M'-yttrium orthotantalate ((001) plane strained biaxially by +1.6%, remaining dimensions unchanged) was studied in HSE06@PBE, where its theoretical E_g equals 6.0 eV. Measurements on YTaO4 (P2/c) find an optical gap of 5.1 eV (at an unstated temperature, from absorption and luminescence, on a powder).
Within PBEsol, TiTa2CN2 [P-3m1] is found to have a theoretical E_g of 0.0 eV.